Formula; Symmetry; System; Theory; Remark; Formation energy from the elements [eV per atom]; lab value
tetragonal ordered Li0.5Na0.5Br; P4/mmm, #123; -; DFT-PBE; -; -1.4; -
orthorhombic V2WNbO8; Imm2, #44; -; DFT-PBE; doubtful: it includes the strain energy of another functional's geometry; -2.3; -
hexagonal GaB5N6; P-62m, #189; -; r2SCAN+D3(BJ); -; -1.1; -
Ge3C; P3m1; -; DFT (LDA); -; 0.6; -
Hf2VRh; I41/amd; -; MACE-MPA-0 (machine-learned potential); -; -0.4; -
tetragonal NiCoHfSi2; I-4m2, #119; -; DFT-r2SCAN; doubtful: it includes the strain energy of another functional's geometry; -0.7; -
cubic LaSc2; Fd-3m, #227; -; PET-OMAD-S (machine-learned potential); -; 0.3; -
Eu2Mn5Al12; R-3m; -; PBE+U; -; -0.2; -
h-boron nitride; -; -; DFT-PBEsol; doubtful: it includes the strain energy of another functional's geometry; -1.3; formation enthalpy = -60.7 kcal/mol (hexagonal, 298 K, combustion calorimetry)
Hf2CoNi2Si4; Imm2; -; DFT-PBEsol; doubtful: it includes the strain energy of another functional's geometry; -0.4; -
tetragonal ruthenium(IV) oxide; P4_2/mnm, #136; -; DFT-PBE; -; -1.0; formation enthalpy = -305 kJ/mol
InGaS2; P63mc; -; optB88-vdW; -; -0.7; -
FeCo2Ni; P-6m2; -; DFT-PBEsol; -; 0.0; -
LaAu; Pm-3m; -; DFT-PBEsol; -; -0.7; -
orthorhombic Sn2NiRb2O6; C222_1, #20; -; PBE+U; -; -1.7; -
hexagonal MoPtS4; P-6m2, #187; -; rev-vdW-DF2; -; -0.5; -
tetragonal TiLa2MgO6; P4/mmm, #123; -; SevenNet-l3i5 (machine-learned potential); -; -3.2; -
monoclinic FeLiS2O8; P2_1, #4; -; PBE+U; -; -2.0; -
tetragonal SnTiCa2O6; P4mm, #99; -; DFT-r2SCAN; -; -2.9; -
rhombohedral SbFeNi2O6; R3, #146; -; DFT (LDA); doubtful: it includes the strain energy of another functional's geometry; -1.3; -
Al3N2Sb; P3m1; -; DFT (LDA); -; -0.9; -
trigonal LuYLa2O6; P3m1, #156; P3m1-type order, 30% pairs of dissimilar atoms; BLYP; doubtful: it includes the strain energy of another functional's geometry; -3.6; -
monoclinic ordered Ge2.5Si0.5N4; Pm, #6; -; PET-OMAD-S (machine-learned potential); -; -0.4; -
rhombohedral ordered Cd0.25Zn0.75Te; R3m, #160; -; DFT-PBE; -; -0.4; -
fluorite-type platinum dialuminide; Fm-3m, #225; -; SevenNet-0 (machine-learned potential); -; -1.0; formation enthalpy = -252 kJ/mol, or -0.8706 eV/atom (quoted from the de Boer and Pretorius compilations)
rhombohedral VTaSe2; R-3m, #166; -; DFT-PBEsol; doubtful; -0.2; -
orthorhombic CoBaGe2; Pnma, #62; -; DFT-PBE; -; -0.4; -
DyFe4Zn2Si4; I-42m; -; DFT-PBE; -; -0.3; -
orthorhombic Cu2CsCl3; Cmcm, #63; -; DFT-r2SCAN; -; -1.2; -
cubic NiPtSi; F-43m, #216; -; LAK; doubtful: it includes the strain energy of another functional's geometry; -0.6; -
tetragonal ordered PbS0.25Se0.75; P4/mmm, #123; -; revTPSS; -; -0.6; -
TaNbW2; C2/m; C2/m order with 44% unlike pairs; DFT-PBEsol; -; -0.1; -